Simulation summary

CdGa2Se4 (P-42m)
functional: r2SCAN+D3(BJ)
theoretical bandgap energy: 1.5 eV
lab value: CdGa2Se4 (defect chalcopyrite, I-4): band gap 2.43 eV (298 K)

GaAl3P2Bi2 (R3m)
functional: HSE03
theoretical bandgap energy: 0.0 eV

Ti7Al (P4/mmm)
functional: DFT-r2SCAN
theoretical bandgap energy: 0.0 eV

Ge2MnSe4 (R-3m)
functional: DFT-r2SCAN
theoretical bandgap energy: 0.0 eV

Tl3GaO4Cl4 (Fmm2)
functional: DD-RSH-CAM+SOC
theoretical bandgap energy: 3.2 eV

VPdGe (P-62m)
functional: DFT-HSE06
remark: not the ground state
theoretical bandgap energy: 0.0 eV

Ta3NbRh4In2 (Amm2), +1.6% biaxial strain in the (010) plane
functional: DFT-HSE06
theoretical bandgap energy: 0.0 eV

ScTiSnN (P-3m1)
functional: HSE12+SOC
theoretical bandgap energy: 0.0 eV

VCrC (P3m1)
functional: DFT-HSE06
theoretical bandgap energy: 0.0 eV

Mg2PN3 (Cmc21)
functional: DFT-r2SCAN
theoretical bandgap energy: 4.3 eV
lab value: band gap 5.3 eV (powder, N K-edge X-ray emission and absorption spectroscopy)

vanadium (V) (Pm-3n)
functional: DFT-r2SCAN
theoretical bandgap energy: 0.0 eV
lab value: V (Im-3m): band gap 0 eV (a metal, no gap)

tetragonal CHN
functional: HSE06+D3
theoretical bandgap energy: 8.3 eV

PbSiO4 (P-421m), on the lattice of SnSiO4
functional: DFT-HSE06
theoretical bandgap energy: 2.6 eV

MnNi5 (Cmmm)
functional: MS-B86bl
theoretical bandgap energy: 0.0 eV

CdHg3Se2Te2 (Cmm2)
functional: revPBE0
remark: doubtful: the run may have ended in a false, metastable or unconverged electronic or spin state
theoretical bandgap energy: 0.5 eV

CsMgAuSeS (C2/m)
functional: DFT-HSE06
theoretical bandgap energy: 3.1 eV

B2 rhodium aluminide (Pm-3m)
functional: TPSS
theoretical bandgap energy: 0.0 eV

MgSnCl6 (R-3)
functional: GW (G0W0@r2SCAN)
theoretical bandgap energy: 4.8 eV

ZrS2 (P63mc), +2% uniaxial strain along [11-20]
functional: HSE06+D3
theoretical bandgap energy: 1.9 eV
lab value: ZrS2 (P-3m1): band gap 1.68 eV (n-type)

half-Heusler TiPtGe (F-43m), +1.6% biaxial strain in the (001) plane
functional: mBEEF
theoretical bandgap energy: 1.0 eV

BaSrCu2S2F2 (P4mm)
functional: PBEsol+U
theoretical bandgap energy: 2.1 eV

KHBr2 (R-3m), -2.4% uniaxial strain along [1-100]
functional: TASK
theoretical bandgap energy: 7.3 eV

ordered Hf0.5Zr0.5O2 (P-4m2), 1 + 1 superlattice
functional: DD-r2SCANH
theoretical bandgap energy: 6.7 eV

Mg2CdN2 (C2/m)
functional: optB88-vdW
theoretical bandgap energy: 0.4 eV